PET-OMAD-S (machine-learned potential) run on D019 Ti3Sn in P63/mmc finished: average volume per atom = 17.3 Å³/atom
GGA-PBE run on marcasite-type RuAs2 finished: Debye characteristic temperature from elastic data = 461.9 K
PET-OMat-S+D3(BJ) (machine-learned potential) run on 2H-PbI2, under biaxial strain of -1.5% in the (0001) plane finished: average volume per atom = 41.1 Å³/atom [experiment: unstrained PbI2 (P-3m1): volume 41.79 Å³/atom (diffraction)]
r²SCAN run on Al4PAs3 in P-43m finished: average volume per atom = 22.2 Å³/atom
PET-OMAD-S (machine-learned potential) run on anti-Ruddlesden-Popper Ca4Sb2O in I4/mmm, tetragonal finished: average volume per atom = 24.8 Å³/atom [experiment: volume 25.53 Å³/atom (diffraction)]
r²SCAN run on NbCo6Ge4Si2 in P-6m2 finished: E_f = -0.24 eV atom⁻¹
DFT-LDA run on Ge2PBr, freestanding sheet, -2% in-plane biaxial strain (remark: without LO-TO splitting) finished: top zone-centre optical mode = 382 cm⁻¹
PBE+D3(BJ) run on monoclinic Ti2P2As3Cl3 in Cm, monoclinic finished: average volume per atom = 20.5 Å³/atom
GGA-PBE run on CaH4HgO4, freestanding sheet finished: CBM depth below vacuum = 2.52 eV
GGA-PBE run on tetragonal Al4OsMn in P4/mmm, tetragonal finished: average volume per atom = 16.9 Å³/atom
GW (G0W0 from PBE) run on HfSSe in P3m1 finished: calculated smallest direct gap = 2.440 eV
PW91 run on GeSi2 in P3m1, +2% uniaxial strain along [0001] finished: hole effective mass (harmonic mean over directions) = 0.156 m₀, E(ε) − E(0) = 4.236 meV/atom, uniaxial stress (tension positive) = 3.163 GPa
PET-OMat-S (machine-learned potential) run on rhombohedral RhRu in R-3m, rhombohedral, under biaxial strain of -2.25% in the (11-20) plane finished: E(ε) − E(0) = 27.09 meV/atom, average in-plane stress (σxx + σyy)/2 (tensile > 0) = -14.44 GPa
MACE-MPA-0 (machine-learned potential) run on cubic ZnMg3O4 in Pm-3m, cubic finished: bulk elastic modulus = 157 GPa
CHGNet 0.3.0 (machine-learned potential) run on trigonal Zn5MgSe3Te3 in P3m1, trigonal, strained +1.12% in shear between [11-20] and [0001] finished: E(ε) − E(0) = 0.051 meV/atom, shear stress component = 0.052 GPa
PBE+D3(BJ) run on trigonal SnGeCO in P3m1, trigonal (remark: doubtful) finished: average volume per atom = 14.8 Å³/atom